Calculated properties

3C-gallium(III) phosphide / MACE-MPA-0 (machine-learned potential) / volume per atom: 21 Å³/atom [measured: volume = 20.24 Å³/atom (diffraction)]